Calculated properties

1. monoclinic PtNi$_{7}$Si$_{8}$ [Cm]: MACE-MPA-0 (machine-learned potential) volume 12.5 Å³/atom
2. monoclinic TaNbP$_{4}$ [Cm], +1.2% strain applied along the [100] axis: WC volume 15.9 Å³/atom
3. K2VNbO6 [P4/mmm]: DFT-PBEsol volume 11.8 Å³/atom
4. orthorhombic Cr$_{3}$B$_{4}$ [Immm]: PET-MAD-S 1.6 (machine-learned potential) volume 7.8 Å³/atom; vs measured: volume = 8.20 Å³/atom (diffraction)
5. zinc-blende boron phosphide [F-43m], +1.6% (001) biaxial strain: WC volume 12.0 Å³/atom; vs measured: unstrained BP (F-43m): volume = 11.77 Å³/atom (diffraction)
6. hexagonal Sc$_{2}$AlP$_{3}$ [P-6m2], under an applied pressure of 5 GPa: DFT-PBEsol volume 17.0 Å³/atom
7. AgCu5I6 [Pm], +0.75% uniaxial strain along [010]: SevenNet-l3i5 (machine-learned potential) volume 29.2 Å³/atom
8. trigonal HfTa$_{5}$C$_{6}$ [P-3m1]: DFT (r2SCAN) volume 11.3 Å³/atom
9. pyrite-type RuS2 [Pa-3], at 6 GPa: DFT-PBEsol volume 14.1 Å³/atom; vs measured: RuS2 (Pa-3) at ambient pressure: volume = 14.72 Å³/atom (diffraction)
10. lambda-manganese dioxide, -2.25% (001) biaxial strain: DFT-PBEsol volume 10.5 Å³/atom; vs measured: unstrained MnO2 (P42/mnm): volume = 9.24 Å³/atom (diffraction)
11. monoclinic Pb$_{2}$P$_{2}$S$_{7}$ [C2]: DFT-PBEsol volume 23.9 Å³/atom
12. monoclinic PtVGeSi [Pm], +3% (001) biaxial strain: rev-vdW-DF2 volume 15.9 Å³/atom